compound; space group; system; functional; remark; result; lab value
Zr2Hf4C3N3; No. 8; -; MACE-MPA-0 (machine-learned potential); -; formation energy from the elements -1.4 eV/atom; -
Al3InN4; No. 6; -; GGA-PBE; -; "minimum first-shell distance around Al 1.850 Å; longest Al bond length in the first coordination shell 1.968 Å"; -
lithium oxide; No. 224; -; WC; without LO-TO splitting; highest Γ-point phonon frequency 734 cm-1; Li2O (antifluorite, Fm-3m): highest zone-centre phonon 520 cm⁻¹ (powder, Raman spectroscopy)
Al2GaMn2Ge; No. 99; -0.8% biaxial strain in the (001) plane; GGA-PBE; -; net spin moment 0.6 μB per atom; -
GaScN2; No. 123; -; GGA-PBE; -; formation energy from the elements -0.9 eV/atom; -
AsVSe4; No. 187; -; r2SCAN+rVV10; -; net spin moment 0.2 μB per atom; -
MnNbSi; No. 189; -; GGA-PBEsol; -; formation energy from the elements -0.6 eV/atom; -
PbCdTi2; No. 47; -0.75% biaxial strain in the (001) plane; GGA-PBE; -; "longest Pb bond length in the first coordination shell 3.061 Å; out-of-plane strain normal to (001) 0.557 %"; -
NbTaN2; No. 174; -; GGA-PBEsol; -; atomic volume 11 Å³/atom; -
Se; P3121; +2% uniaxial strain along [11-20]; r2SCAN+D3(BJ); -; electron effective mass m* 0.22 m_0; -
cobalt(II) fluoride; No. 136; -; GGA-PBEsol; -; computed band gap 0.2 eV; -
Al2CuNi; No. 123; +1% uniaxial strain along [001]; GGA-PBE; -; atomic volume 13 Å³/atom; -
GeTi3O8; Pmmm; -; revPBE; -; electron effective mass m* 0.63 m_0; -
Rb2MnF4; I4/mmm; +0.75% biaxial strain in the (001) plane; GGA-PBEsol; -; computed band gap 2.2 eV; -
InCu7O4; P2/m; -; GGA-PBE; -; "minimum first-shell distance around In 2.486 Å; longest In bond length in the first coordination shell 2.486 Å"; -
SnPb3; No. 115; -; GGA-PBEsol; -; N(E) within ~0.2 eV of EF 0.245 states/eV per atom; -
GeSiC2; No. 156; +2.4% biaxial strain in the (11-20) plane; GGA-PBEsol; doubtful; total energy per atom referenced to zero strain 19.55 meV per atom; -
FeBiLaScO6; No. 146; +1.5% uniaxial strain along [0001]; GGA-PBE; not the ground state; net spin moment 0.5 μB per atom; -
MoSi2-type Au2Al; No. 139; -; GGA-PBE; -; computed band gap 0.0 eV; Au2Al (phase not stated): band gap 0 eV (metallic, no gap)
In3Na5O4; Pmm2; +1% uniaxial strain along [010]; r2SCAN meta-GGA; doubtful; N(E) within ~0.4 eV of EF 0.119 states/eV per atom; -
CoRu5Mo2; No. 38; +2% biaxial strain in the (010) plane; LAK; -; "N(E) within ~0.2 eV of EF 0.822 states/eV per atom; total energy per atom referenced to zero strain 18.26 meV per atom; average in-plane stress (σxx + σyy)/2 (tensile > 0) 10.23 GPa"; -
high quartz (silica); -; +0.5% biaxial strain in the (0001) plane; PET-OMat-S (machine-learned potential); -; lowest optical phonon frequency at Γ (imaginary shown as negative) 38.30 cm-1; -
GeSiN2O; No. 8; -3.6% biaxial strain in the (001) plane; SCAN; -; "total energy per atom referenced to zero strain 32.08 meV per atom; average in-plane stress (σxx + σyy)/2 (tensile > 0) -11.38 GPa"; -
InGaSe2; R3m; -; GW (G0W0@PBEsol); -; computed band gap 1.0 eV; -
GeBi2Sb2Te7; P3m1; +1% biaxial strain in the (0001) plane; rev-vdW-DF2; doubtful: the gap is so narrow that the bands may be inverted; electron effective mass m* 0.11 m_0; -
lanthanum lutetium oxide; No. 156; at 4 GPa; PBE0@PBE; -; computed band gap 6.8 eV; LaLuO3 (perovskite, Pnma) at ambient pressure: optical gap 5.6 eV
AgCo; No. 221; -; GGA-PBE; without LO-TO splitting; highest Γ-point phonon frequency 209 cm-1; -
RhCoAs; No. 189; -; PET-OMat-S (machine-learned potential); -; formation energy from the elements -0.1 eV/atom; -
Be2Hg3Zn3S8; P3m1; -; PET-OMAD-S (machine-learned potential); -; "second-order elastic constant C44 24.57 GPa; νH 0.329; longitudinal wave velocity of the polycrystalline aggregate 4.340 km/s; aggregate shear-wave velocity VS 2.192 km/s; θD from elastic constants 269.7 K"; -
WTiO4; Cmmm; +3% uniaxial strain along [010]; PBE+rVV10L; -; N(E) within ~0.2 eV of EF 0.585 states/eV per atom; -
In4AsN3; No. 215; +2.25% uniaxial strain along [111]; GFN1-xTB (tight binding); without LO-TO splitting; highest Γ-point phonon frequency 413 cm-1; -
simple cubic antimony; -; -; MS2; doubtful: it includes the strain energy of another functional's geometry; E − E(R-3m) 39.98 meV per atom; -